First-principles data

* ZnSiO3 in R32, -1% biaxial strain in the (0001) plane: DFT-PBEsol unit-cell edge length a 4.867 Å, unit-cell edge length c 12.85 Å, theoretical density 5.348 g/cm³, nearest-neighbor distance averaged over all atoms 1.830 Å, minimum first-shell distance around O 1.782 Å, distance from O to its farthest first-shell neighbor 1.935 Å; vs measured: unstrained ZnSiO3 (ilmenite, R-3): density = 5.253 g/cm³ (X-ray density, powder X-ray diffraction)
* Ca-Ni-Al-Ga compound CaNi2AlGa in I-4m2, no. 119: DFT (r2SCAN) unit-cell edge length a 4.022 Å, unit-cell edge length c 10.15 Å, theoretical density 5.140 g/cm³, nearest-neighbor distance averaged over all atoms 2.528 Å
* caesium hydride (CsH) in Pm-3m, no. 221, biaxially strained by +3% in the (111) plane: DFT-PBEsol unit-cell edge length a 3.781 Å, theoretical density 4.121 g/cm³, nearest-neighbor distance averaged over all atoms 3.166 Å, minimum first-shell distance around H 3.166 Å, distance from H to its farthest first-shell neighbor 3.310 Å, strain along the (111) plane normal -2.008 %; vs measured: unstrained CsH (Pm-3m): a = 3.82 Å (powder, 100 K); unstrained CsH (rock salt, Fm-3m): density = 3.42 g/cm³ (direct determination)
* GdIrC2 (gadolinium iridium carbide) in Pnma, no. 62: PBE+U unit-cell edge length a 6.429 Å, lattice parameter b 4.529 Å, unit-cell edge length c 6.946 Å
* SrLa2SnO6 (strontium lanthanum tin oxide) in R3, no. 146, biaxially strained by +2% in the (0001) plane: hybrid DFT (HSE06) unit-cell edge length a 6.107 Å, unit-cell edge length c 14.90 Å, theoretical density 6.005 g/cm³, nearest-neighbor distance averaged over all atoms 2.197 Å, minimum first-shell distance around La 2.351 Å, distance from La to its farthest first-shell neighbor 2.656 Å
* IO6SrTl in P312, no. 149, uniaxial strain ε = -1% along [1-100]: hybrid DFT (HSE06) unit-cell edge length a 5.473 Å, unit-cell edge length c 5.251 Å, theoretical density 6.230 g/cm³, nearest-neighbor distance averaged over all atoms 1.988 Å, minimum first-shell distance around I 1.871 Å, distance from I to its farthest first-shell neighbor 1.877 Å
* Ta-Ni-Ga compound TaNi6Ga in P4/mmm, no. 123: DFT (r2SCAN) unit-cell edge length a 3.601 Å, unit-cell edge length c 7.118 Å, theoretical density 10.85 g/cm³, nearest-neighbor distance averaged over all atoms 2.522 Å
* U-Nb compound U2Nb in P6/mmm, no. 191: DFT (r2SCAN) unit-cell edge length a 4.821 Å, unit-cell edge length c 2.836 Å, theoretical density 16.55 g/cm³, nearest-neighbor distance averaged over all atoms 2.801 Å
* F4H2K3Sc in C2/m, no. 12: hybrid DFT (HSE06) unit-cell edge length a 10.85 Å, lattice parameter b 6.271 Å, unit-cell edge length c 6.328 Å, theoretical density 2.206 g/cm³, nearest-neighbor distance averaged over all atoms 2.210 Å, angle β between the conventional lattice vectors a and c 122.9 degrees
* Pb2RuTaO6 (lead ruthenium tantalum oxide) in P4/mmm, no. 123: DFT (r2SCAN) unit-cell edge length a 4.022 Å, unit-cell edge length c 8.021 Å, theoretical density 10.14 g/cm³, nearest-neighbor distance averaged over all atoms 2.128 Å, minimum first-shell distance around Pb 2.669 Å, distance from Pb to its farthest first-shell neighbor 3.022 Å
* Nb-Pt compound Nb3Pt2 in P6_3/mmc, no. 194: DFT (r2SCAN) unit-cell edge length a 3.988 Å, unit-cell edge length c 14.04 Å, theoretical density 11.49 g/cm³, nearest-neighbor distance averaged over all atoms 2.659 Å
* Zr-In-Cd-Ga compound Zr8In4Cd3Ga in I4/mmm, no. 139, uniaxial strain ε = -0.5% along [001]: DFT (r2SCAN) unit-cell edge length a 6.293 Å, unit-cell edge length c 17.19 Å, theoretical density 7.784 g/cm³, nearest-neighbor distance averaged over all atoms 3.066 Å, minimum first-shell distance around In 3.124 Å, distance from In to its farthest first-shell neighbor 3.147 Å
* C12H4I4Se2S4 in P-1, no. 2, external pressure of 6 GPa: r2SCAN+rVV10 unit-cell edge length a 6.714 Å, lattice parameter b 7.862 Å, unit-cell edge length c 8.372 Å, theoretical density 4.148 g/cm³, nearest-neighbor distance averaged over all atoms 1.486 Å, minimum first-shell distance around S 1.703 Å
* Sr in Im-3m, -0.75% biaxial strain in the (111) plane: DFT (r2SCAN) unit-cell edge length a 4.791 Å, theoretical density 2.647 g/cm³, nearest-neighbor distance averaged over all atoms 4.140 Å, minimum first-shell distance around Sr 4.140 Å, distance from Sr to its farthest first-shell neighbor 4.175 Å, strain along the (111) plane normal 0.182 %; vs measured: unstrained Sr (β, bcc, Im-3m): a = 4.87 Å (above 547 C); unstrained Sr (γ, bcc, Im-3m): density = 2.52 g/cm³ (high-temperature phase, actual measurement temperature unclear)
* Ta2PdS6 (tantalum palladium sulfide) in C2/m, no. 12, biaxially strained by -0.75% in the (001) plane: r2SCAN+D3(BJ) unit-cell edge length a 11.74 Å, lattice parameter b 3.252 Å, unit-cell edge length c 9.967 Å, theoretical density 6.375 g/cm³, nearest-neighbor distance averaged over all atoms 2.397 Å, minimum first-shell distance around Ta 2.473 Å; vs measured: Ta2PdS6 (C2/m): a = 11.787, b = 3.272, c = 9.971 Å (diffraction, on the paper's own axes)
* Co2FeAl in Fm-3m: DFT-PBEsol unit-cell edge length a 5.624 Å, theoretical density 7.494 g/cm³, nearest-neighbor distance averaged over all atoms 2.435 Å, minimum first-shell distance around Al 2.435 Å, distance from Al to its farthest first-shell neighbor 2.435 Å; vs measured: a = 5.73 Å (polycrystal, X-ray diffraction)
* tetrapalladium sulfide (Pd4S) in P-42_1c, no. 114: DFT-PBEsol unit-cell edge length a 5.100 Å, unit-cell edge length c 5.544 Å, theoretical density 10.54 g/cm³, nearest-neighbor distance averaged over all atoms 2.334 Å; vs measured: a = 5.115, c = 5.59 Å (tetragonal, Pd4Se type), density = 10.27 g/cm³ (single crystal, 298 K)
* SnGe12Si in R3m: DFT (r2SCAN) unit-cell edge length a 4.048 Å, unit-cell edge length c 69.40 Å, theoretical density 5.152 g/cm³, nearest-neighbor distance averaged over all atoms 2.457 Å, minimum first-shell distance around Ge 2.404 Å, distance from Ge to its farthest first-shell neighbor 2.642 Å
* Ti-V-Mo compound Ti2VMo2 in R-3m, no. 166, external pressure of 4 GPa: DFT (r2SCAN) unit-cell edge length a 4.391 Å, unit-cell edge length c 13.53 Å, theoretical density 7.468 g/cm³, nearest-neighbor distance averaged over all atoms 2.635 Å, minimum first-shell distance around V 2.711 Å, distance from V to its farthest first-shell neighbor 3.054 Å
* MnPd4Pt in C2/m: DFT-PBEsol unit-cell edge length a 4.739 Å, lattice parameter b 8.194 Å, unit-cell edge length c 4.736 Å, theoretical density 12.94 g/cm³, nearest-neighbor distance averaged over all atoms 2.718 Å, angle β between the conventional lattice vectors a and c 109.4 degrees
* InAl2P3 (indium aluminum phosphide) in C2/m, no. 12: DFT (r2SCAN) unit-cell edge length a 13.53 Å, lattice parameter b 3.942 Å, unit-cell edge length c 11.33 Å, theoretical density 3.217 g/cm³, nearest-neighbor distance averaged over all atoms 2.325 Å, angle β between the conventional lattice vectors a and c 116.6 degrees
* CdZnO2 in P3m1, +1% uniaxial strain along [1-100]: DFT (r2SCAN) unit-cell edge length a 3.416 Å, unit-cell edge length c 16.87 Å, theoretical density 6.178 g/cm³, nearest-neighbor distance averaged over all atoms 2.036 Å, minimum first-shell distance around Zn 1.944 Å, distance from Zn to its farthest first-shell neighbor 2.046 Å
* TaNb4P5 (tantalum niobium phosphide) in R-3m, no. 166, external pressure of 6 GPa: DFT (r2SCAN) unit-cell edge length a 3.549 Å, unit-cell edge length c 43.18 Å, theoretical density 7.481 g/cm³, nearest-neighbor distance averaged over all atoms 2.495 Å, mean P-site bond distance (CN = 6) 2.504 Å
* Al4Zr2C5 (aluminum zirconium carbide) in R-3m, no. 166, uniaxial strain ε = +0.5% along [1-100]: DFT (r2SCAN) unit-cell edge length a 3.352 Å, unit-cell edge length c 40.97 Å, theoretical density 4.392 g/cm³, nearest-neighbor distance averaged over all atoms 2.090 Å, minimum first-shell distance around Al 1.936 Å, distance from Al to its farthest first-shell neighbor 2.157 Å
* Mn2HfZr2S8 (manganese hafnium zirconium sulfide) in C2/m, no. 12: DFT-PBEsol unit-cell edge length a 11.64 Å, lattice parameter b 7.171 Å, unit-cell edge length c 6.315 Å, theoretical density 4.595 g/cm³, nearest-neighbor distance averaged over all atoms 2.440 Å, angle β between the conventional lattice vectors a and c 94.10 degrees
* Hg2Zn5S5Se2 in R3m, +0.8% biaxial strain in the (0001) plane: hybrid DFT (HSE06) unit-cell edge length a 4.015 Å, unit-cell edge length c 68.39 Å, theoretical density 5.458 g/cm³, nearest-neighbor distance averaged over all atoms 2.397 Å, minimum first-shell distance around S 2.339 Å, distance from S to its farthest first-shell neighbor 2.541 Å
* As4BeMgSi2 in I-4, no. 82, biaxially strained by -3% in the (001) plane: hybrid DFT (HSE06) unit-cell edge length a 5.398 Å, unit-cell edge length c 11.17 Å, theoretical density 3.971 g/cm³, nearest-neighbor distance averaged over all atoms 2.314 Å, minimum first-shell distance around Mg 2.510 Å, distance from Mg to its farthest first-shell neighbor 2.510 Å
* WTiSi2 in Pmn21, -3.6% biaxial strain in the (010) plane: DFT (r2SCAN) unit-cell edge length a 3.839 Å, lattice parameter b 6.263 Å, unit-cell edge length c 4.641 Å, theoretical density 8.568 g/cm³, nearest-neighbor distance averaged over all atoms 2.431 Å, minimum first-shell distance around W 2.434 Å
* Br22C10 in P-1, no. 2, biaxially strained by -0.8% in the (100) plane: r2SCAN+D3(BJ) unit-cell edge length a 6.555 Å, lattice parameter b 6.617 Å, unit-cell edge length c 19.72 Å, theoretical density 3.933 g/cm³, nearest-neighbor distance averaged over all atoms 1.798 Å, minimum first-shell distance around C 1.339 Å
* AlGa2In3P3Sb3 in P31m, no. 157, ordering with P31m symmetry, 67% of pairs unlike: hybrid DFT (HSE06) unit-cell edge length a 7.355 Å, unit-cell edge length c 6.985 Å, theoretical density 4.917 g/cm³, nearest-neighbor distance averaged over all atoms 2.491 Å
* C14H18Br2At2N2 in P-1, no. 2, external pressure of 1.5 GPa: DFT (r2SCAN) unit-cell edge length a 7.258 Å, lattice parameter b 8.016 Å, unit-cell edge length c 8.702 Å, theoretical density 3.033 g/cm³, nearest-neighbor distance averaged over all atoms 1.295 Å, minimum first-shell distance around C 1.080 Å
* Ni-Pd-In compound NiPd4In in Cmmm, no. 65: DFT (r2SCAN) unit-cell edge length a 4.009 Å, lattice parameter b 11.18 Å, unit-cell edge length c 4.007 Å, theoretical density 11.08 g/cm³, nearest-neighbor distance averaged over all atoms 2.705 Å, minimum first-shell distance around Pd 2.704 Å